DFT results

rhombohedral TiYSc2O6 (#155), at 5 GPa by DFT-PBE → lattice parameter along the a axis 5.510 Å, c-axis lattice parameter 13.66 Å, crystal density 4.474 g/cm^3, mean nearest-neighbour (NN) spacing 2.014 Å, d_min(Sc–first shell) 2.044 Å, maximum distance from Sc to its first-shell neighbors 2.124 Å
β-tungsten diphosphide, +2.4% uniaxial deformation along [100] by DFT (LDA) → lattice parameter along the a axis 3.209 Å, lattice constant b 11.04 Å, c-axis lattice parameter 4.900 Å, crystal density 9.411 g/cm^3, mean nearest-neighbour (NN) spacing 2.257 Å, d_min(W–first shell) 2.466 Å; vs observed: WP2 (Cmc21): a = 3.168, b = 11.165, c = 4.975 Å (295 K, X-ray diffraction, on the paper's own axes); unstrained WP2 (MoP2 type, Cmc21): density = 9.17 g/cm³
hexagonal LaNi3Ga2 (#189) by DFT-PBE → lattice parameter along the a axis 8.969 Å, c-axis lattice parameter 4.151 Å
rhombohedral Zn2ScAl3O8 (#166) by DFT-PBEsol → lattice parameter along the a axis 5.774 Å, c-axis lattice parameter 14.62 Å, crystal density 4.541 g/cm^3, mean nearest-neighbour (NN) spacing 1.939 Å
rhombohedral InGaS3 (#148), -0.75% uniaxial deformation along [0001] by DFT-PBE → lattice parameter along the a axis 6.434 Å, c-axis lattice parameter 17.31 Å, crystal density 4.507 g/cm^3, mean nearest-neighbour (NN) spacing 2.470 Å, d_min(S–first shell) 2.446 Å, maximum distance from S to its first-shell neighbors 2.755 Å
SiGe (P3m1), +3.6% uniaxial strain along [11-20] by DFT-PBEsol → lattice parameter along the a axis 3.925 Å, c-axis lattice parameter 12.79 Å, crystal density 3.832 g/cm^3, mean nearest-neighbour (NN) spacing 2.387 Å, d_min(Ge–first shell) 2.404 Å, maximum distance from Ge to its first-shell neighbors 2.472 Å
orthorhombic TiSnS4 (#74), -1% uniaxial deformation along [100] by DFT-PBE → lattice parameter along the a axis 6.910 Å, lattice constant b 7.437 Å, c-axis lattice parameter 10.42 Å, crystal density 3.655 g/cm^3, mean nearest-neighbour (NN) spacing 2.479 Å, d_min(Ti–first shell) 2.435 Å
monoclinic ordered MoSe0.75Te1.25 (#6), +1% uniaxial deformation along [010] by rVV10 → lattice parameter along the a axis 6.252 Å, lattice constant b 3.499 Å, c-axis lattice parameter 13.63 Å, crystal density 7.015 g/cm^3, mean nearest-neighbour (NN) spacing 2.699 Å, d_min(Te–first shell) 2.737 Å
orthorhombic In2AlN3 (#44), -2.4% uniaxial deformation along [001] by DFT-PBEsol → lattice parameter along the a axis 3.391 Å, lattice constant b 10.25 Å, c-axis lattice parameter 4.672 Å, crystal density 6.106 g/cm^3, mean nearest-neighbour (NN) spacing 1.979 Å, d_min(Al–first shell) 1.884 Å
zinc-blende Sn0.5Ge0.5 by DFT-PBE → lattice parameter along the a axis 6.219 Å, crystal density 5.285 g/cm^3, mean nearest-neighbour (NN) spacing 2.693 Å
orthorhombic EuNdCuS3 (#62) by PBE+U → lattice parameter along the a axis 11.12 Å, lattice constant b 4.087 Å, c-axis lattice parameter 11.51 Å; vs observed: a = 11.044, b = 4.066, c = 11.415 Å (X-ray powder diffraction, on the paper's own axes)
monoclinic ordered Ba2ZnAs0.5P0.5Bi (#8), under biaxial strain of +1.5% in the (001) plane by DFT-PBE → lattice parameter along the a axis 15.84 Å, lattice constant b 6.989 Å, c-axis lattice parameter 7.103 Å, crystal density 5.721 g/cm^3, mean nearest-neighbour (NN) spacing 2.944 Å, d_min(Bi–first shell) 2.925 Å
gallium selenide (GaSe), free-standing 2D crystal by DFT (r2SCAN) → lattice parameter along the a axis 3.767 Å, mean nearest-neighbour (NN) spacing 2.452 Å, thickness between the outermost atoms 4.755 Å, d_min(Ga–first shell) 2.440 Å, maximum distance from Ga to its first-shell neighbors 2.464 Å
monoclinic SnZnO2 (#6), at 2 GPa by rev-vdW-DF2 → lattice parameter along the a axis 4.323 Å, lattice constant b 3.298 Å, c-axis lattice parameter 5.130 Å, crystal density 5.380 g/cm^3, mean nearest-neighbour (NN) spacing 1.961 Å, d_min(O–first shell) 1.912 Å
orthorhombic cesium europium chloride (CsEuCl3) (#62) by PBE+U → lattice parameter along the a axis 8.078 Å, lattice constant b 11.34 Å, c-axis lattice parameter 7.952 Å
tetragonal Ca3H2I4 (#139) by DFT (r2SCAN) → lattice parameter along the a axis 9.050 Å, c-axis lattice parameter 8.595 Å, crystal density 2.971 g/cm^3, mean nearest-neighbour (NN) spacing 2.650 Å, d_min(I–first shell) 3.051 Å, maximum distance from I to its first-shell neighbors 3.203 Å
orthorhombic Ca4Ni6SO16 (#42) by PBE+U → lattice parameter along the a axis 13.18 Å, lattice constant b 13.18 Å, c-axis lattice parameter 9.342 Å
4H-silicon carbide, at 12 GPa by DFT-PBEsol → lattice parameter along the a axis 3.030 Å, c-axis lattice parameter 9.916 Å, crystal density 3.379 g/cm^3, mean nearest-neighbour (NN) spacing 1.855 Å, d_min(Si–first shell) 1.854 Å, maximum distance from Si to its first-shell neighbors 1.864 Å; vs observed: SiC (4H, P63mc) at ambient pressure: a = 3.073, c = 10.05 Å, density = 3.2 g/cm³
tetragonal ScSr2VO6 (#123), at 2 GPa by DFT-PBE → lattice parameter along the a axis 3.996 Å, c-axis lattice parameter 7.880 Å, crystal density 4.846 g/cm^3, mean nearest-neighbour (NN) spacing 2.090 Å, d_min(Sr–first shell) 2.764 Å, maximum distance from Sr to its first-shell neighbors 2.848 Å
tetragonal Ba2SnTiO6 (#123) by DFT-PBE → lattice parameter along the a axis 5.803 Å, c-axis lattice parameter 4.126 Å, crystal density 6.421 g/cm^3, mean nearest-neighbour (NN) spacing 2.197 Å, d_min(Ti–first shell) 1.995 Å, maximum distance from Ti to its first-shell neighbors 2.063 Å
cubic ordered Sn0.5Si0.5O2 (#216), at 2 GPa by DFT-PBEsol → lattice parameter along the a axis 8.094 Å, crystal density 2.641 g/cm^3, mean nearest-neighbour (NN) spacing 1.661 Å, d_min(O–first shell) 1.615 Å, maximum distance from O to its first-shell neighbors 1.615 Å, ΔV/V0 -1.736 %
Ga2NP (P3m1), +3% biaxial strain in the (0001) plane by DFT-PBEsol → lattice parameter along the a axis 3.619 Å, c-axis lattice parameter 17.07 Å, crystal density 4.745 g/cm^3, mean nearest-neighbour (NN) spacing 2.100 Å, d_min(P–first shell) 2.273 Å, maximum distance from P to its first-shell neighbors 2.369 Å
orthorhombic Hf3Zr4Sn (#25), +1.5% uniaxial deformation along [001] by DFT-PBE → lattice parameter along the a axis 3.212 Å, lattice constant b 10.17 Å, c-axis lattice parameter 5.620 Å, crystal density 9.217 g/cm^3, mean nearest-neighbour (NN) spacing 3.132 Å, d_min(Hf–first shell) 3.114 Å
monoclinic YGaAl4N6 (#8) by DFT-PBE → lattice parameter along the a axis 17.07 Å, lattice constant b 3.245 Å, c-axis lattice parameter 5.177 Å, crystal density 4.061 g/cm^3, mean nearest-neighbour (NN) spacing 1.927 Å, conventional unit-cell parameter β 90.60 deg
trigonal ordered W0.5Mo0.5S1.5Se0.5 (#156), under biaxial strain of +1% in the (0001) plane by PBE+D3(BJ) → lattice parameter along the a axis 3.213 Å, c-axis lattice parameter 12.23 Å, crystal density 6.910 g/cm^3, mean nearest-neighbour (NN) spacing 2.432 Å, d_min(S–first shell) 2.404 Å, maximum distance from S to its first-shell neighbors 2.421 Å
B3NP2 (Imm2), +1% biaxial strain in the (100) plane by DFT-PBEsol → lattice parameter along the a axis 2.984 Å, lattice constant b 9.102 Å, c-axis lattice parameter 4.277 Å, crystal density 3.098 g/cm^3, mean nearest-neighbour (NN) spacing 1.723 Å, d_min(N–first shell) 1.585 Å
tetragonal Ruddlesden-Popper Sr3Hf2O7, at 1.5 GPa by DFT (r2SCAN) → lattice parameter along the a axis 4.082 Å, c-axis lattice parameter 20.83 Å, crystal density 7.002 g/cm^3, mean nearest-neighbour (NN) spacing 2.177 Å
tungstenite (tungsten disulfide) (#194) by r2SCAN+rVV10 → lattice parameter along the a axis 3.170 Å, c-axis lattice parameter 12.49 Å, crystal density 7.575 g/cm^3, mean nearest-neighbour (NN) spacing 2.407 Å; vs observed: a = 3.154, c = 12.362 Å (tungstenite), density = 7.725 g/cm³ (single crystal, X-ray density, X-ray diffraction)
RuCoSi2Sb2 (R3m), +1% biaxial strain in the (0001) plane by DFT-PBEsol → lattice parameter along the a axis 4.201 Å, c-axis lattice parameter 20.27 Å, crystal density 7.392 g/cm^3, mean nearest-neighbour (NN) spacing 2.519 Å, d_min(Co–first shell) 2.477 Å, maximum distance from Co to its first-shell neighbors 2.566 Å
hexagonal TiMo3N4 (#187), under biaxial strain of +2% in the (11-20) plane by DFT (r2SCAN) → lattice parameter along the a axis 2.883 Å, c-axis lattice parameter 11.55 Å, crystal density 7.950 g/cm^3, mean nearest-neighbour (NN) spacing 2.153 Å, d_min(N–first shell) 2.129 Å, maximum distance from N to its first-shell neighbors 2.294 Å
PbCdS2O6 (Pm), +0.75% biaxial strain in the (001) plane by DFT-PBEsol → lattice parameter along the a axis 4.396 Å, lattice constant b 5.275 Å, c-axis lattice parameter 6.182 Å, crystal density 5.862 g/cm^3, mean nearest-neighbour (NN) spacing 1.729 Å, d_min(O–first shell) 1.533 Å
orthorhombic TiMnSi (#62) by DFT-PBE → lattice parameter along the a axis 6.384 Å, lattice constant b 3.408 Å, c-axis lattice parameter 7.485 Å